Calculated properties

Crystal & Space group & System & Functional & Remark & Result & expt. \\
\hline
tetragonal Sr$_2$ZrTiO$_6$ & P4/mmm, #123 & - & r²SCAN & - & ΔE$_f$ -3.5 eV atom⁻¹ & - \\
YAlInN3 & P3m1 & (11-20) surface, 9.7 Å film & r2SCAN0 & - & calculated band gap 2.3 eV & - \\
ZrGeO4 & I41/a & (001) surface, 7.9 Å film & GGA-PBE & - & calculated E$_g$ (direct) 3.903 eV & - \\
monoclinic ordered Zr$_{0.25}$Ti$_{0.75}$Si$_2$ & Cm, #8 & neutral antisite Si on the Ti sublattice (Si$_\text{Ti}$) (site 1 of 2), relative to the pure elements, supercell of 24 atoms & LAK & doubtful: it includes the strain energy of another functional's geometry & E$_f$ 5.2 eV & - \\
In4Sb3As & P-43m & - & LDA & doubtful: it includes the strain energy of another functional's geometry & energy relative to the composition-weighted average of InSb and InAs in their F-43m forms 14.84 meV atom⁻¹ & - \\
tetragonal GdRu$_2$Si$_2$ & I4/mmm, #139 & - & GGA-PBE & - & cell length a 4.188 Å; unit-cell edge length c 9.658 Å & a = 4.165, c = 9.613 Å (tetragonal ThCr2Si2-type, 300 K, neutron powder diffraction) \\
chalcopyrite AgAlS$_2$ & - & - & SevenNet-l3i5+D3(BJ) (machine-learned potential) & - & ΔE$_f$ -0.8 eV atom⁻¹ & - \\
Pt3Cd & Pm-3m & (111) surface, 11.5 Å film & GGA-PBEsol & - & work function φ 5.1 eV & - \\
cubic Sc$_6$In$_2$CN & Fm-3m, #225 & - & LDA & - & density of states within about 0.4 eV of the Fermi energy 0.350 states/eV per atom & - \\
monoclinic RuNiGeSi & P2$_1$, #4 & (001) facet, 9.3 Å thick film & GGA-PBEsol & - & surface energy γ 2.2 J/m2 & - \\
orthorhombic PtAgCuIn & Pmmm, #47 & Zn-on-Pt substitution (Zn$_\text{Pt}$), 12.5% Zn doping & vdW-DF-cx & - & density of states within about 0.4 eV of the Fermi energy 0.346 states/eV per atom & - \\
monoclinic TaWTi$_6$C$_8$ & P2/m, #10 & - & LDA & - & density of states within about 0.4 eV of the Fermi energy 0.268 states/eV per atom & - \\
tetragonal VNbO$_4$ & I-4m2, #119 & (100) facet, 3.9 Å thick film & LDA+U & - & maximum atom-resolved spin moment 1.708 Bohr magnetons & - \\
Cd2SSe & R3m & (11-20) surface, 6.4 Å film & HSE06@PBE & - & calculated band gap 2.4 eV & - \\
orthorhombic CoPdAs & Pnma, #62 & (100) facet, 13.0 Å thick film & GGA-PBE & - & work function φ 4.8 eV & - \\
cuprostibite (Cu$_2$Sb) & - & Pb-on-Sb substitution (Pb$_\text{Sb}$), 1/8 substitution & AM05 & - & density of states within about 0.4 eV of the Fermi energy 0.300 states/eV per atom & - \\
Mo$_4$SeS$_3$Te$_4$ & - & W-on-Mo substitution (W$_\text{Mo}$) (next to 2 S, 1 Se and 3 Te) in a sheet, 1/16 substitution & LDA & doubtful & EA 4.7 eV & - \\
rhombohedral InAlSe$_3$ & R3c, #161 & (11-20) facet, 13.3 Å thick film & HSE06@PBE & - & calculated band gap 1.7 eV & - \\
Ag$_2$In$_3$ & - & film, in (0001) orientation,, ~12 Å thick, outermost In replaced by Al & r2SCAN+rVV10 & doubtful & density of states within about 0.2 eV of the Fermi energy 0.411 states/eV per atom & - \\
rhombohedral ordered Sc$_{0.5}$In$_{0.5}$N & R-3m, #166 & (11-20) facet, 4.9 Å thick film & LDA & - & work function φ 4.1 eV & - \\
rhombohedral Mg$_2$AsI & R3m, #160 & (11-20) facet, 11.0 Å thick film & PBE+D3(BJ) & doubtful: it includes the strain energy of another functional's geometry & surface energy γ 0.5 J/m2 & - \\
NbSe2 & P63/mmc & sheet, 2 layers & optB88-vdW & - & cleavage energy E$_{cl}$ 0.5 J/m2 & - \\
orthorhombic ScAlO$_3$ & Imma, #74 & - & mBJ & - & hole effective mass m$_h$* harmonically averaged over directions 1.642 mₑ & - \\
cubic SrCaOsH$_6$ & F-43m, #216 & - & r2SCAN+SOC & doubtful & hole effective mass m$_h$* harmonically averaged over directions 7.508 mₑ & - \\
trigonal CsSbP$_2$O$_8$ & P-3, #147 & - & PBEsol+D3(BJ) & - & calculated width of the largest electronic gap close to E$_F$ 3.459 eV; calculated HOMO-LUMO gap 3.459 eV & - \\
cubic CdF$_2$ & - & (111) facet, 12.7 Å thick film & revPBE+D3(BJ) & doubtful: it includes the strain energy of another functional's geometry & surface energy γ 0.5 J/m2 & - \\
rhombohedral Na$_2$TaNbO$_6$ & R3, #146 & - & LDA & doubtful: it includes the strain energy of another functional's geometry & ΔE$_f$ -2.9 eV atom⁻¹ & - \\
monoclinic HfSn$_2$S$_6$ & C2/m, #12 & - & PBE+D3(BJ) & - & cell length a 19.05 Å; lattice parameter b 3.640 Å; unit-cell edge length c 5.809 Å; density ρ 5.015 g/cm^3; mean NN distance 2.559 Å; ∠(a, c) of the conventional cell 91.23 deg & - \\
double perovskite Ba$_2$NiMoO$_6$ & Fm-3m, #225 & - & r²SCAN & - & maximum atom-resolved spin moment 1.670 Bohr magnetons & ordered moment 2.04 μB (for Ni, neutron powder diffraction) \\
RuCuAl & F-43m & (110) surface, 9.9 Å film & LDA & doubtful: it includes the strain energy of another functional's geometry & surface energy γ 0.2 J/m2 & - \\
orthorhombic ZrGe & Pnma, #62 & (100) facet, 3.5 Å thick film & GGA-PBEsol & - & surface energy γ 2.2 J/m2 & - \\
B1 TaC & - & neutral C interstitial (C$_\text{i}$), 32-site supercell & GGA-PBEsol & - & greatest distance moved by any host atom 0.338 Å & - \\